Calculations on a two-dimensional crystal of In2TeS with HSE06 (remark: doubtful) yield an ionisation energy of 6.2 eV.

With PBEsol, we obtain for YAgZrS4 (space group Imma) an onset of the high-absorption region (α ≥ 10/μm) of 2.004 eV, a reflectivity at 589 nm of 39.41 %, a refractive index at 589 nm of 4.218, an extinction coefficient k at 589 nm of 0.789, a refractive index at 193 nm of 2.035 and an extinction coefficient k at 193 nm of 1.781.

In the lab, Cu2MnSiS4 (Pmn21) shows an ordered moment of 4.1 μB (for Mn, give or take 0.1, at 2 K, by neutron diffraction, on a powder). Calculations on Cu2MnSiS4 (space group Pmn21) with HSE06 yield a calculated maximum gap around the Fermi energy of 2.515 eV, a calculated energy gap between occupied and unoccupied states of 2.515 eV and a largest atomic spin magnetic moment of 4.469 Bohr magnetons.

As measured, bulk AlCu (body-centered orthorhombic) has a band gap of 0 eV (metallic, no gap). With HSE06, we obtain for AlCu(010) (space group P21/m) (8.0 Å film) a calculated band-gap energy of 0.0 eV.